When PtIr2Cu3 (P-6m2, no. 187) is calculated with DFT-LDA, the mean atomic volume is 12.9 Å3/atom.
When MoNAs (C2/m, no. 12) is calculated with DFT (r2SCAN), the mean atomic volume is 13.9 Å3/atom.
Experimentally, unstrained MgCO3 (R-3c) has a volume of 9.29 Å³/atom (diffraction). We ran DFT (r2SCAN) on magnesium carbonate (P321, no. 150) (+2% [0001] uniaxial strain) and found that its mean atomic volume is 9.5 Å3/atom.
We ran HSE06+D3 on PbBrI (R-3m) and found that its mean atomic volume is 40.6 Å3/atom.
We ran PET-OMat-S (machine-learned potential) on La4O (Pm-3m, no. 221) (-2.4% equibiaxial strain in (110)) and found that its mean atomic volume is 27.2 Å3/atom.
We ran rVV10 on Ga3Al3Te2SeS3 (P31m, no. 157) and found that its mean atomic volume is 26.0 Å3/atom.
We ran DFT (PBEsol) on Sc3In3GaN7 (R3m, no. 160) (+1% equibiaxial strain in (0001)) and found that its mean atomic volume is 11.7 Å3/atom.
We ran DFT (PBEsol) on In4Ga2As3Sb3 (P3m1, no. 156) and found that its mean atomic volume is 29.5 Å3/atom.